Simulation summary

compound; space group; case; method; result; experiment
vacancy-ordered double perovskite Cs2SnBr6; Fm-3m; -; r²SCAN; energy of formation -1.4 eV/atom; -
CaYCu₄Si₄; P4/mmm; -; r²SCAN; energy of formation -0.5 eV/atom; -
SrPt₂Zn₄; P4₂/mnm; -; r²SCAN; bulk modulus 99 GPa; -
MgCdTe₂; P4̄m2; -; HSE; "calculated least direct gap 2.37 eV; calculated band gap with spin-orbit coupling 2.08 eV"; -
Ni₂TaAl; Fm3̄m; neutral Ni vacancy defect (Vac_Ni), Ni-rich conditions; r²SCAN; defect formation energy 1.2 eV; -
Ca₃Ni₄Ge₄N₃; I4/mmm; -; r²SCAN; energy of formation -0.6 eV/atom; -
MnIr5; P2/m; -; r²SCAN, from the Fermi surface; mean plasma frequency 5.49 eV; -
ScZr₃N₄; Pm3̄m; O interstitial (Oᵢ); GGA-PBEsol; "binding energy of one added O atom 0.45 eV; volume that one added O atom takes up 10.7 Å³; change of the cell's net moment with one O atom added 0.00 μB"; -
KZnSb; P6₃/mmc; -; r²SCAN+rVV10; "density 4.12 g/cm³; energy above competing phases -99 meV/atom; cohesive energy 2.30 eV/atom"; -
Hf5TaGe4; P4/m; -; r²SCAN; net moment 0.0 μB/atom; -
Sr2GeTe2S2; P21/m; -; r²SCAN+rVV10; "elongation of the equilibrium shape 1.07; flatness of the equilibrium shape 1.223; share of the equilibrium shape on its main form of face 39 %; mean surface energy of the equilibrium shape 0.41 J/m²; formation energy of a 5 nm particle -1.325 eV per atom; sphericity of the equilibrium shape 0.88"; -
FeCo; Fd3̄m; -; r²SCAN; "shear modulus 110 GPa; Young's modulus 279 GPa"; -
LiMg7; P-6m2; -; r²SCAN; share of the equilibrium shape on {0001} 21.3 %; -
In₉As₈N; P1; -; r²SCAN; energy of the cheapest swap of two unlike atoms 2.25 eV; -
Nb₂NiS₅; Cmcm; scheme: MBD-FI, parts: layers; HSE06 without dispersion (on r²SCAN+rVV10's structures); exfoliation energy in HSE06 without a dispersion term -1.9 meV/Å²; -
Dy₂NiSb₄; P4̄m2; -; r²SCAN+rVV10; bulk modulus 80 GPa; -
Fe₂Co₅Ge; Pbam; -; r²SCAN; energy of formation -0.1 eV/atom; -
Ni2InGe; P21/c; -; r²SCAN; calculated band gap 0.0 eV; -
monoclinic FeGe; -; dilute P impurity; r²SCAN; "heat of solution of P -0.10 eV; heat of solution of P at saturation 0.70 eV; change of volume by one atom of P -2.8 Å³"; -
WSb₂O₆; P1̄; (11̄0) face; r²SCAN; surface energy 0.3 J/m2; -
Ca2Ga3; Immm; -; r²SCAN; net moment 0.0 μB/atom; -
Lu₃Pd₄; R3̄; (145̄0) face; r²SCAN+rVV10; work function 3.8 eV; -
Zr₃PbC; Pm3̄m; -; r²SCAN, harmonic; "lowest optical phonon at Γ (negative if imaginary) by r2SCAN 108 cm⁻¹; highest phonon at Γ without the LO shift by r2SCAN 500 cm⁻¹; lowest phonon among the waves that double the cell (negative if imaginary) by r2SCAN -90 cm⁻¹; most imaginary phonon (negative, or 0 if there is none) by r2SCAN -90 cm⁻¹; top of the phonon spectrum by r2SCAN 509 cm⁻¹"; -
2H-MoSe₂; -; -; G0W0 from r²SCAN; calculated band gap by G0W0 1.29 eV; band gap 1.09 eV (2H)